First-principles data

GaSb [P4/mmm] was studied in PBE+D3(BJ), where its volume equals 23.7 Å³/atom.
Tm9V4Ru [P63/mmc] was studied in GGA-PBE, where its volume equals 24.0 Å³/atom.
ScZnTlC2 [P-4m2] (at 5 GPa) was studied in PET-OMAD-S (machine-learned potential), where its volume equals 15.3 Å³/atom.
Within WC, W6ZnSiSe6 [P-6] is found to have a volume of 18.4 Å³/atom.
GaSe [P63/mmc] (ε_biax = +1% in the (11-20) plane) was studied in GGA-PBE, where its volume equals 21.9 Å³/atom. As measured, unstrained GaSe (P-6m2) has a volume of 24.14 Å³/atom (diffraction).
Sb2Sr2CaZn2O8 [I4/mmm] was studied in PBE+D3(BJ), where its volume equals 14.3 Å³/atom.
Within GGA-PBE, Cu2ZnSnO4 [P-3m1] is found to have a volume of 13.7 Å³/atom.
Within GFN1-xTB (tight binding), SnGe2 [P-6m2] is found to have a volume of 26.9 Å³/atom.